Computed values

PbGe4SiN8 (I-4) by r2SCAN -> mean atomic volume 11.9 Å3/atom
rhombohedral Cr3S4 (chromium sulfide) (R-3, No. 148), under 8 GPa by SevenNet-0 (machine-learned potential) -> mean atomic volume 15.5 Å3/atom; vs measured: Cr3S4 (C2/m) at ambient pressure: volume = 15.71 Å³/atom (diffraction)
trigonal ZnNi2Br6 (zinc nickel bromide) (P-31m, No. 162) by rVV10 -> mean atomic volume 24.5 Å3/atom
orthorhombic Hf3NbCN2 (Imm2, No. 44) by SOGGA11 -> mean atomic volume 13.3 Å3/atom
rhombohedral YAgO2 (yttrium silver oxide) (R-3m, No. 166) by PBEsol -> mean atomic volume 16.1 Å3/atom
monoclinic GaAl3P2Sb2 (Cm, No. 8), (001) plane strained biaxially by +1% by HSE06 -> mean atomic volume 24.9 Å3/atom
orthorhombic intermetallic Ru6Pt6CuNi3 (Fmm2, No. 42) by r²SCAN+rVV10 -> mean atomic volume 13.4 Å3/atom
orthorhombic K2PdS2 (potassium palladium sulfide) (Pbam, No. 55) by LDA -> mean atomic volume 22.6 Å3/atom